chalcopyrite ZnSiAs2 (space group I-42d) was studied in DD-RSH-CAM with spin-orbit coupling, where its calculated bandgap equals 1.69 eV. In experiments on ZnSiAs2 (I-42d), the band gap is 1.7 eV.
Within DFT (r2SCAN), CaB2C16 (space group Cm) (no spin) is found to have a density of 1.93 g/cm3 and a crystal binding energy relative to isolated atoms of 7.24 eV atom⁻¹.
K2HfTe2Cl (space group P63/mmc) was studied in r²SCAN+rVV10, where its bulk modulus K equals 35 GPa.
Within DFT (r2SCAN), a (001) slab of tetragonal Hf₂CN (space group I4₁/amd, #141) is found to have a WF of 2.74 eV.
Within r²SCAN+rVV10, hexagonal LiInSi (space group P6₃mc, #186) is found to have a density of 4.20 g/cm3, an energy above the convex hull of competing phases of 85 meV per atom and a crystal binding energy relative to isolated atoms of 3.18 eV atom⁻¹.
Within r²SCAN+rVV10, orthorhombic InGe₂As (space group Pmm2, #25) (temperature: 300) (remark: without scattering by electrons) is found to have a lattice thermal conductivity along the most conductive direction at room temperature (BTE, r2SCAN) of 16.13 W m-1 K-1, an average LTC at room temperature excluding isotope scattering, from r2SCAN Boltzmann transport calculations of 13.74 W m-1 K-1, a lattice thermal conductivity along the a axis at room temperature from the Boltzmann transport equation with r2SCAN of 16.13 W m-1 K-1, a b-axis lattice thermal conductivity at room temperature from the Boltzmann transport equation with r2SCAN of 12.44 W m-1 K-1 and a κph ∥ c (300 K, BTE, r2SCAN) of 11.72 W m-1 K-1.
cubic SiC₄ (space group Pn-3m, #224) (temperature: 900, bands: hse06, carriers: holes, doping: 19) was studied in AMSET without the carriers' screening of phonons (r²SCAN's bands fitted to HSE06's, with spin-orbit coupling), where its μh (AMSET, 900 K) equals 2 cm2/V·s, its hole drift mobility along the second-best axis at T = 900 K from AMSET equals 2 cm2/V·s, its polar optical phonon (POP) fraction of intrinsic hole scattering at 900 K equals 93 %, its polar optical phonon scattering rate of holes in the pure crystal at 900 K equals 457.3 per ps, its hole drift mobility μ computed using AMSET at a carrier density of 10¹⁹ cm⁻³ and 900 K equals 1 cm2/V·s and its AMSET electrical conductivity at 900 K for a hole concentration of 10¹⁹ cm⁻³ equals 2 S/cm.
Within r²SCAN+rVV10, CaPbSe2 (space group I41/amd) is found to have a shear modulus of 31 GPa and a Young's modulus of 78 GPa.
Within hybrid DFT (HSE06), monoclinic Be₂Nb₂O₇ (space group C2, #5) is found to have a calculated bandgap of 4.32 eV.
Within Boltzmann transport at a constant relaxation time (r²SCAN's bands fitted to HSE06's, with spin-orbit coupling), cubic Cs₂MgHgBr₆ (space group Fm-3m, #225) (temperature: 600, bands: hse06, doping: 21) is found to have a (S²σ)_max for hole doping (CRTA, τ = 10 fs, T = 600 K) of 25.6 μW/(cm K²), a doping-optimized p-type power factor along the most favorable axis at 600 K for a 10 fs scattering time of 25.6 μW/(cm K²) and a best-to-worst-axis S²σ ratio at 600 K, at the hole concentration that maximizes the best-axis S²σ of 1.0.
rhombohedral In₆IrO₁₂ (space group R-3, #148) was studied in Boltzmann equation in r²SCAN (remark: without scattering by spins), where its r2SCAN Boltzmann-transport lattice thermal conductivity anisotropy (highest/lowest direction) at room temperature equals 1.45, its minimum over directions of the lattice thermal conductivity κl at room temperature from r2SCAN Boltzmann transport equals 3.44 W m-1 K-1, its Tr(κL)/3 at room temperature from DFT (r2SCAN) and the Boltzmann transport equation equals 3.96 W m-1 K-1 and its r²SCAN κl,avg at room temperature and grain size d = 50 nm equals 2.2 W m-1 K-1.
Within r²SCANh, chalcopyrite ZnGeSb₂ (space group I-42d, #122) is found to have a calculated bandgap of 0.60 eV.